At the DFT (r2SCAN) level, Sr3LaScN4 (P21/c) shows a cell volume per atom of 19.2 Å³ per atom. At the DFT (r2SCAN) level, intermetallic NaPd₂ (Fd-3m) shows a cell volume per atom of 17.7 Å³ per atom. According to DFT (r2SCAN), gold scandium ruthenium oxide (Au₂ScRuO₆) (P2/m) has a heat of formation of -1.32 eV atom⁻¹. When S (Fddd) is measured, the volume is 25.78 Å³/atom (diffraction). According to r²SCAN+rVV10, S (P2/c) (spin-restricted) has a cell volume per atom of 24.4 Å³ per atom. Measurements on CaO (Fm-3m) find a cohesive energy of 253.9 kcal/mol (experimental atomization energy per formula unit). Measurements on CaO (cubic, Fm-3m) find a density of 3.34 g/cm³ (298 K). According to DFT (r2SCAN), B3 CaO has a mass per unit volume of 2.63 g/cc and a cohesive energy (E_coh) of 5.43 eV atom⁻¹. At the r²SCAN+rVV10 level, Mn₃(P₂S₆)S (P3m1) shows a shear elastic modulus of 15 GPa and an E-modulus of 37 GPa. According to r²SCAN+rVV10, Hg2InSbTe2 (P3m1) has a heat of formation of -0.13 eV atom⁻¹. At the DFT (r2SCAN) level, intermetallic HfPd₆Ga (P4/mmm) shows a mass per unit volume of 12.06 g/cc, a decomposition energy (negative if stable) of 17 meV atom⁻¹, a cohesive energy (E_coh) of 4.91 eV atom⁻¹ and a DOS(EF) of 0.29 per eV per atom. As measured, NaFeS2 (I222) has a volume of 22.84 Å³/atom (diffraction). At the DFT (r2SCAN) level, sodium iron sulfide (NaFeS₂) (I4/mcm) shows a cell volume per atom of 19.5 Å³ per atom. According to r²SCAN+rVV10, AuGeAs (Cc) (spin-restricted) has a cell volume per atom of 21.3 Å³ per atom. At the DFT (r2SCAN) level, scandium zirconium nitride (Sc₄ZrN₂) (C2/m) shows a mass per unit volume of 4.21 g/cc, a decomposition energy (negative if stable) of 34 meV atom⁻¹, a cohesive energy (E_coh) of 5.71 eV atom⁻¹ and a DOS(EF) of 0.48 per eV per atom. According to DFT (r2SCAN), cerium europium erbium nitride (Ce₃EuErN₅) (P-3m1) has a cell volume per atom of 15.8 Å³ per atom. According to DFT (r2SCAN), the (001) facet of GeO₂ (P2₁/c) has a γ_surf of 1.44 J/m². According to DFT (r2SCAN), NaAgCuAuS₂ (I-4m2) has a heat of formation of -0.49 eV atom⁻¹. At the r²SCAN+rVV10 level, cesium zinc antimonide (CsZnSb) (P6₃/mmc) shows a shear elastic modulus of 19 GPa and an E-modulus of 48 GPa. According to r²SCAN+rVV10, Al₂SiTe (I-42d) has a net magnetic moment μ of 0.00 μB per atom.